Computed values

dolomite (CaMg(CO$_{3}$)$_{2}$) was studied in vdW-DF2, where its isotropic shear modulus equals 45.7 GPa, its isotropic Young's modulus equals 117 GPa, its isotropic Poisson's ratio equals 0.285, its elastic constant C11 equals 196 GPa, its elastic constant C12 equals 64.4 GPa and its elastic constant C13 equals 55.5 GPa. As measured, CaMg(CO3)2 (R-3) has a shear modulus of 45.7 GPa (295 K, Voigt-Reuss-Hill average of measured elastic constants), a Young's modulus of 116.6 GPa (dolomite), a Poisson's ratio of 0.3 (dolomite, isotropic polycrystalline average), a C11 of 205 GPa (dolomite, 298 K), a C12 of 71 GPa (dolomite) and a C13 of 57.4 GPa (dolomite).